Calculations on hexagonal HfAuB4 [P6/mmm] with LDA yield a formation energy per atom of -0.09 eV atom⁻¹.

Calculations on Mn2Ti3AlS8 [R-3m] with PET-OMat-S (machine-learned potential) yield a formation energy per atom of -1.09 eV atom⁻¹.

Calculations on TaTiNbMo3 [P21/m] with GGA-PBEsol yield a formation energy per atom of -0.09 eV atom⁻¹.

When PuAl3 (9-layer polytype, R-3m) is measured, the formation enthalpy is -180.7 kJ/mol (solution calorimetry). Calculations on PuAl3 [Pm-3m] with r²SCAN yield a formation energy per atom of -0.40 eV atom⁻¹.